CdSc₂Te₄ in I-4 by DFT (r2SCAN) -> calculated direct gap E_g,dir 2.038 eV
Li2ClI in R-3m by HSE06@PBE -> calculated direct gap E_g,dir 4.269 eV
PtS₂ in P-3m1 by optB88-vdW (remark: doubtful: it relaxed to a cell whose proportions differ from the given one's by over 8%) -> calculated direct gap E_g,dir 0.759 eV
W2Se3Te in P3m1, at 8 GPa by rev-vdW-DF2 -> calculated direct gap E_g,dir 1.283 eV
cuprite (Cu₂O) by HSEsol -> calculated direct gap E_g,dir 2.075 eV [measured: band gap = 2.1 eV (direct)]
MgCdS₂ in R3m, -1% biaxial strain in the (0001) plane by HSE06@PBE -> calculated direct gap E_g,dir 2.899 eV
PbGePBr in Pmn2₁ by GW (G0W0 from PBE) -> calculated direct gap E_g,dir 1.320 eV
trigonal Cs₃Sb₂Br₉, +2% uniaxial strain along [1-100] by hybrid DFT (HSE06) -> calculated direct gap E_g,dir 2.595 eV [measured: unstrained Cs3Sb2Br9 (P-3m1): optical gap = 2.3 eV (powder)]
Li₂BaSrBr₆ in P4/mmm by DFT (PBEsol) -> calculated direct gap E_g,dir 3.374 eV
YGe₂SbTe₅ in P3m1, +1.5% biaxial strain in the (0001) plane, other dimensions held by rev-vdW-DF2 -> calculated direct gap E_g,dir 0.570 eV
cubic Rb₂SnBr₆, at 4 GPa by optB86b-vdW -> calculated direct gap E_g,dir 0.720 eV
Sc₂Ge₂Te₅ in P-3m1, +1.2% uniaxial strain along [11-20] by HSEsol -> calculated direct gap E_g,dir 1.030 eV
Ge₂SbBiTe₅ in P3m1 by GW (G0W0 from PBE) -> calculated direct gap E_g,dir 0.554 eV
zinc blende CdS in F-43m by GW (G0W0 from PBE) -> calculated direct gap E_g,dir 1.925 eV [measured: band gap = 2.4 eV (zincblende, 300 K, direct)]
InN, +3% biaxial strain in the (0001) plane, other dimensions held by PBE0 (remark: doubtful: the step to a band edge, which was taken from another method's bands, may not hold here) -> calculated direct gap E_g,dir 1.119 eV [measured: unstrained InN (P63mc): band gap = 0.7 eV (approximate)]
Hf₂ZrSiO₈ in I-4m2 by DFT (r2SCAN) -> calculated direct gap E_g,dir 4.776 eV
WMoSe₃Te in P3m1, -2.4% uniaxial strain along [0001] by hybrid DFT (HSE06) -> calculated direct gap E_g,dir 1.812 eV
Mo₂S₃Se, 2D form, +1% biaxial strain in its plane by DFT (PBEsol) -> calculated direct gap E_g,dir 1.636 eV
KLiH2S2 in P-4m2, at 12 GPa by GW (G0W0 from LDA) -> calculated direct gap E_g,dir 3.907 eV
LiNbO2 in P63/mmc, +0.5% biaxial strain in the (11-20) plane by GW (G0W0 from PBE) -> calculated direct gap E_g,dir 2.391 eV
ZnGeO₂ in P4/nmm by rVV10 -> calculated direct gap E_g,dir 2.128 eV
YOBiS2 in P4/nmm by hybrid DFT (HSE06) (remark: doubtful: the k-points may have missed a band edge, or a crossing of bands) -> calculated direct gap E_g,dir 1.222 eV
WMoSeTe₂S in P3m1 by DFT (PBEsol) -> calculated direct gap E_g,dir 0.821 eV
Sn₂HfGeSi₂N₈ in Pm by DFT (PBEsol) -> calculated direct gap E_g,dir 1.767 eV